{"compound": "CuCr4VS8", "space_group": "F-43m, No. 216", "system": "start: r²SCAN", "method": "spin-polarised G0W0@r2SCAN (with PBEsol+U's spin-orbit coupling added)", "fundamental gap from one-shot GW on top of r2SCAN with SOC included [eV]": 0.88, "CBM spin splitting (G0W0+SOC, r²SCAN starting point) [eV]": 0.48, "energy of the lowest unoccupied d level above the conduction band minimum (G0W0 on r2SCAN, with SOC) [eV]": 0.00}
{"compound": "Hf5Nb3", "space_group": "Immm, No. 71", "method": "r²SCAN", "crystallographic density Dx [g/cm^3]": 11.74, "energy above the lowest-energy combination of other phases [meV per atom]": 49, "cohesive energy of the solid [eV/atom]": 6.34, "density of states at the Fermi energy [per eV per atom]": 1.19}
{"compound": "CuAsF5", "space_group": "P-1, No. 2", "method": "r2SCAN+rVV10", "largest atomic magnetic moment [μ_B]": 0.73, "E(lowest non-FM order) − E(FM) [meV per magnetic atom]": -26}
{"compound": "AgNbSiS4", "space_group": "Amm2", "method": "r2SCAN+rVV10", "volume [Å3/atom]": 19.1}
{"compound": "Y2SbO5", "space_group": "P-1", "method": "r2SCAN+rVV10", "net magnetization [Bohr magnetons per atom]": 0.00}
{"compound": "SrLa2WO7", "space_group": "P21/c", "method": "HSE", "calculated Eg^dir [eV]": 4.69, "crystallographic density Dx [g/cm^3]": 7.00, "energy above the lowest-energy combination of other phases [meV per atom]": -10}
{"compound": "Ni2Pd3", "space_group": "I4/mmm, No. 139", "method": "r²SCAN", "E(lowest non-FM order) − E(FM) [meV per magnetic atom]": 11}
{"compound": "KVH3", "space_group": "Pm-3m", "method": "r2SCAN+rVV10", "volume [Å3/atom]": 11.7}
{"compound": "Ni6Zn5Al", "space_group": "P2/m, No. 10", "method": "r²SCAN", "volume [Å3/atom]": 11.6}
{"compound": "MnFe6", "space_group": "P-6m2, No. 187", "method": "r²SCAN", "largest atomic magnetic moment [μ_B]": 3.56, "saturation magnetization [T]": 2.57, "unsigned degree of spin polarisation at EF [%]": 25, "E(lowest non-FM order) − E(FM) [meV per magnetic atom]": 24}
{"compound": "rhombohedral LaAlO3", "space_group": "R-3c, No. 167", "method": "HSE", "calculated Eg^dir [eV]": 5.52, "crystallographic density Dx [g/cm^3]": 6.55, "energy above the lowest-energy combination of other phases [meV per atom]": -44, "experimental value": "band gap 5.6 eV (single crystal, optical measurement), density 6.51 g/cm³ (pseudocubic perovskite, single crystal, 298 K)"}
{"compound": "Li2MgAs2", "space_group": "R-3m, No. 166", "method": "r2SCAN+rVV10", "formation enthalpy [eV/atom]": -0.66}
{"compound": "BaCO3", "space_group": "P-62m, No. 189", "method": "r²SCAN", "crystallographic density Dx [g/cm^3]": 4.46, "energy above the lowest-energy combination of other phases [meV per atom]": 393, "cohesive energy of the solid [eV/atom]": 5.69, "experimental value": "BaCO3 (Pnma): density 4.3 g/cm³ (synthetic)"}
{"compound": "Co2FeRuS5", "space_group": "I-4, No. 82", "method": "r2SCAN+rVV10", "crystallographic density Dx [g/cm^3]": 5.14, "density of states at the Fermi energy [per eV per atom]": 0.31}
{"compound": "Cu(OH)Br", "space_group": "P-1", "method": "r2SCAN+rVV10", "crystallographic density Dx [g/cm^3]": 4.67, "energy above the lowest-energy combination of other phases [meV per atom]": 25, "cohesive energy of the solid [eV/atom]": 3.44}
{"compound": "MgFe8Ga2TiO16", "space_group": "I-42d, No. 122", "method": "r2SCAN+U", "volume [Å3/atom]": 10.8}